ordered Si0.5Ge0.5 (space group Cc); r²SCAN; calculated smallest direct gap: 0.859 eV
TeSe5 (space group C2), +2.4% biaxial strain in the (001) plane; rSCAN; calculated smallest direct gap: 0.604 eV
ordered Ba0.5Sr0.5Mg2Bi2 (space group P-3m1), -1.2% uniaxial strain along [1-100]; HSE06@PBE; calculated smallest direct gap: 0.972 eV
Cs2SnI6 double perovskite; HSE06; calculated smallest direct gap: 0.990 eV
AsP3 (space group Cm); HSE03 (remark: doubtful: the step to a band edge, which was taken from another method's bands, may not hold here); calculated smallest direct gap: 0.454 eV
SbInP2 (space group Cm); PBE (remark: doubtful: the gap is so narrow that the bands may be crossed or inverted); calculated smallest direct gap: 0.290 eV
YSc2N3 (space group Cmcm), -1.5% uniaxial strain along [010]; r²SCAN; calculated smallest direct gap: 0.910 eV
6H-CdI2 (space group P-3m1), +3% biaxial strain in the (0001) plane, other dimensions held; PBE+D3; calculated smallest direct gap: 2.251 eV; vs observed: CdI2 (P63mc): smallest direct gap = 3.8 eV (at an unstated temperature, by optical reflectivity, on a single crystal)
PbSn3O4, 2D slab, +2.4% uniaxial strain along a shortest lattice vector, other dimensions held; HSE06@PBE; calculated smallest direct gap: 3.590 eV
YGaN2 (space group P3m1), on the lattice of ScGaN2; HSEsol; calculated smallest direct gap: 3.017 eV
LiNbO2 (space group P6_3/mmc); HSE06@PBE; calculated smallest direct gap: 2.412 eV
cubic La2O3; PBE0; calculated smallest direct gap: 5.848 eV; vs observed: La2O3 (C-form, Ia-3): optical gap = 5.6 eV (film, onset of strong absorption, UV absorption edge)
M-type LuTaO4; HSE06+D3(BJ); calculated smallest direct gap: 5.847 eV
ordered Ge0.3Si0.7 (space group R3m); r2SCAN+rVV10; calculated smallest direct gap: 1.143 eV
InGaAl4P6 (space group C222), -0.75% uniaxial strain along [010]; HSE06@PBE; calculated smallest direct gap: 2.321 eV
Ba2YTaO6 (space group Fm-3m), +2% uniaxial strain along [110], other dimensions held; HSE06@PBE; calculated smallest direct gap: 5.051 eV; vs observed: unstrained Ba2YTaO6 (Fm-3m): band gap = 4.6 eV (powder, diffuse reflectance)
Al4PAs3 (space group Amm2); HSE06; calculated smallest direct gap: 2.174 eV
m-ZrO2; PBE0; calculated smallest direct gap: 6.064 eV; vs observed: smallest direct gap = 5.3 eV (monoclinic, electron energy loss spectroscopy)
CdZnO2 (space group R3m), +3% biaxial strain in the (10-10) plane; HSE03 (remark: doubtful: the step to a band edge, which was taken from another method's bands, may not hold here); calculated smallest direct gap: 0.995 eV
SnSe2, 2D slab, +3% biaxial strain in its plane; PBE; calculated smallest direct gap: 1.103 eV
Lu2ScAlO6 (space group I4/m), at 3 GPa; LAK; calculated smallest direct gap: 4.226 eV
SnSiO4 (space group I41md), -0.5% uniaxial strain along [001]; PBE; calculated smallest direct gap: 2.173 eV
ordered GeHf0.5Ti0.5O3 (space group P4/mmm), on the lattice of Sn2HfTiO6; HSE06; calculated smallest direct gap: 2.762 eV
Na2CaSnO4 (space group C2/m), +1.6% biaxial strain in the (010) plane, other dimensions held; LDA; calculated smallest direct gap: 1.879 eV
SnCO4 (space group P2); HSE06@PBE; calculated smallest direct gap: 3.465 eV
ordered GeS0.25Se0.25Te0.5 (space group Pm); LDA; calculated smallest direct gap: 0.497 eV
HfO2 (space group P42/nmc), +1% uniaxial strain along [001]; GW (G0W0 from PBE); calculated smallest direct gap: 6.361 eV; vs observed: unstrained HfO2 (phase not stated): smallest direct gap = 5.9 eV
Hf2ZrSiO8 (space group P-4m2), on the lattice of Hf2ZrTiO8; SCAN; calculated smallest direct gap: 1.855 eV
BaSr2O3 (space group P-3m1), -3% uniaxial strain along [0001]; GW (G0W0 from PBE); calculated smallest direct gap: 4.177 eV
ordered W0.25Mo0.75Te2 (space group Pmm2), +2% uniaxial strain along [001]; HSE06@PBE; calculated smallest direct gap: 1.308 eV
α-GeTe, -1.5% biaxial strain in the (11-20) plane, other dimensions held; HSE06@PBE; calculated smallest direct gap: 0.587 eV
ordered Si2.5Ge0.5N4 (space group Pm); PBEsol; calculated smallest direct gap: 4.139 eV